First-principles data

When Hf3ZrO8 (space group I-42m) is calculated with HSE06 hybrid DFT, the highest vibration at Γ, without the longitudinal shift, in HSE06 is 721 cm⁻¹, the strength of the strongest infrared line in HSE06 is 5747 km/mol per formula unit, the strength per volume of all the infrared lines in HSE06 is 96.51 km/mol per Å³, the share of the strongest infrared line in the strength of all, in HSE06 is 45 % and the frequency of the strongest infrared line in HSE06 is 456 cm⁻¹.
When Bi3InS6 (space group R3m) is calculated with HSE06+D3, the highest vibration at Γ, without the longitudinal shift, in HSE06 is 291 cm⁻¹, the share of the strongest infrared line in the strength of all, in HSE06 is 47 %, the strength of the strongest infrared line in HSE06 is 3563 km/mol per formula unit, the strength per volume of all the infrared lines in HSE06 is 31.86 km/mol per Å³ and the frequency of the strongest infrared line in HSE06 is 110 cm⁻¹.
When Mg2In3CrS8 (space group R-3m) is calculated with HSE06 hybrid DFT, the highest vibration at Γ, without the longitudinal shift, in HSE06 is 368 cm⁻¹, the strength of the strongest infrared line in HSE06 is 1541 km/mol per formula unit, the strength per volume of all the infrared lines in HSE06 is 19.36 km/mol per Å³, the share of the strongest infrared line in the strength of all, in HSE06 is 26 % and the frequency of the strongest infrared line in HSE06 is 330 cm⁻¹.
We ran HSE06 hybrid DFT on perovskite SrBiO3 and found that its highest vibration at Γ, without the longitudinal shift, in HSE06 is 588 cm⁻¹, its strength of the strongest infrared line in HSE06 is 462 km/mol per formula unit, its strength per volume of all the infrared lines in HSE06 is 67.46 km/mol per Å³ and its share of the strongest infrared line in the strength of all, in HSE06 is 9 %.
When perovskite GdGaO3 is calculated with HSE06 hybrid DFT, the highest vibration at Γ, without the longitudinal shift, in HSE06 is 685 cm⁻¹, the scattering efficiency of the strongest Raman line above 50 cm⁻¹ in HSE06 is 19.3 10⁻⁹ per cm and steradian, the scattering efficiency of all the Raman lines above 50 cm⁻¹, longitudinal ones aside, in HSE06 is 146.7 10⁻⁹ per cm and steradian and the share of the strongest Raman line in the spectrum's area, in HSE06 is 13 %.
When Ag2MgGeO4 (space group Pc) is calculated with HSE06 hybrid DFT, the highest vibration at Γ, without the longitudinal shift, in HSE06 is 797 cm⁻¹, the strength of the strongest infrared line in HSE06 is 573 km/mol per formula unit, the strength per volume of all the infrared lines in HSE06 is 34.57 km/mol per Å³ and the share of the strongest infrared line in the strength of all, in HSE06 is 15 %.
When Ba3V4O13 (space group C2/c) is calculated with HSE06 hybrid DFT, the highest vibration at Γ, without the longitudinal shift, in HSE06 is 1001 cm⁻¹, the strength of the strongest infrared line in HSE06 is 3727 km/mol per formula unit, the strength per volume of all the infrared lines in HSE06 is 45.19 km/mol per Å³, the share of the strongest infrared line in the strength of all, in HSE06 is 24 % and the frequency of the strongest infrared line in HSE06 is 816 cm⁻¹. Measurements on Ba3V4O13 (C2/c) find a highest zone-centre phonon of 967 cm⁻¹ (powder, nanostructure, Raman).
We ran HSE06 hybrid DFT on Sr2CuTeO6 (space group I4/m) and found that its highest vibration at Γ, without the longitudinal shift, in HSE06 is 761 cm⁻¹, its strength of the strongest infrared line in HSE06 is 1939 km/mol per formula unit, its strength per volume of all the infrared lines in HSE06 is 53.05 km/mol per Å³ and its share of the strongest infrared line in the strength of all, in HSE06 is 29 %. When Sr2CuTeO6 (I4/m) is measured, the highest zone-centre phonon is 750.6 cm⁻¹ (polycrystal, 295 K, Raman).
When GaAlSb2 (space group P-4m2) is calculated with HSE06 hybrid DFT, the highest vibration at Γ, without the longitudinal shift, in HSE06 is 333 cm⁻¹, the strength of the strongest infrared line in HSE06 is 306 km/mol per formula unit, the strength per volume of all the infrared lines in HSE06 is 5.64 km/mol per Å³, the share of the strongest infrared line in the strength of all, in HSE06 is 47 % and the frequency of the strongest infrared line in HSE06 is 314 cm⁻¹.
When tetragonal Sr2NiWO6 is calculated with HSE06 hybrid DFT, the highest vibration at Γ, without the longitudinal shift, in HSE06 is 872 cm⁻¹, the strength of the strongest infrared line in HSE06 is 2788 km/mol per formula unit, the strength per volume of all the infrared lines in HSE06 is 82.93 km/mol per Å³ and the share of the strongest infrared line in the strength of all, in HSE06 is 27 %. Measurements on Sr2NiWO6 (I4/m) find a highest zone-centre phonon of 850 cm⁻¹ (powder, Raman).
When pseudobrookite Ga2TiO5 is calculated with HSE06 hybrid DFT, the highest vibration at Γ, without the longitudinal shift, in HSE06 is 851 cm⁻¹, the strength of the strongest infrared line in HSE06 is 2512 km/mol per formula unit, the strength per volume of all the infrared lines in HSE06 is 98.54 km/mol per Å³, the share of the strongest infrared line in the strength of all, in HSE06 is 29 % and the frequency of the strongest infrared line in HSE06 is 520 cm⁻¹.
When Sn4GeTe4Se (space group R3m) is calculated with HSE06 hybrid DFT, the highest vibration at Γ, without the longitudinal shift, in HSE06 is 161 cm⁻¹, the strength of the strongest infrared line in HSE06 is 4624 km/mol per formula unit, the strength per volume of all the infrared lines in HSE06 is 21.74 km/mol per Å³, the share of the strongest infrared line in the strength of all, in HSE06 is 70 % and the frequency of the strongest infrared line in HSE06 is 67 cm⁻¹.
When Ca2HgCdS4 (space group I-42m) is calculated with HSE06 hybrid DFT, the highest vibration at Γ, without the longitudinal shift, in HSE06 is 285 cm⁻¹, the strength of the strongest infrared line in HSE06 is 1147 km/mol per formula unit, the strength per volume of all the infrared lines in HSE06 is 11.61 km/mol per Å³, the share of the strongest infrared line in the strength of all, in HSE06 is 44 % and the frequency of the strongest infrared line in HSE06 is 213 cm⁻¹.
We ran HSE06 hybrid DFT on Ca3Nb2O8 (space group Cmce) and found that its highest vibration at Γ, without the longitudinal shift, in HSE06 is 865 cm⁻¹, its scattering efficiency of the strongest Raman line above 50 cm⁻¹ in HSE06 is 93.4 10⁻⁹ per cm and steradian, its scattering efficiency of all the Raman lines above 50 cm⁻¹, longitudinal ones aside, in HSE06 is 286.1 10⁻⁹ per cm and steradian and its share of the strongest Raman line in the spectrum's area, in HSE06 is 33 %.
When La3ScO6 (space group R-3) is calculated with HSE06 hybrid DFT, the highest vibration at Γ, without the longitudinal shift, in HSE06 is 572 cm⁻¹, the strength of the strongest infrared line in HSE06 is 2533 km/mol per formula unit, the strength per volume of all the infrared lines in HSE06 is 58.56 km/mol per Å³, the share of the strongest infrared line in the strength of all, in HSE06 is 26 % and the frequency of the strongest infrared line in HSE06 is 254 cm⁻¹.
When CrTi2O5 (space group P-1) is calculated with HSE06 hybrid DFT, the highest vibration at Γ, without the longitudinal shift, in HSE06 is 788 cm⁻¹, the strength of the strongest infrared line in HSE06 is 1598 km/mol per formula unit, the strength per volume of all the infrared lines in HSE06 is 115.71 km/mol per Å³, the share of the strongest infrared line in the strength of all, in HSE06 is 17 % and the frequency of the strongest infrared line in HSE06 is 482 cm⁻¹.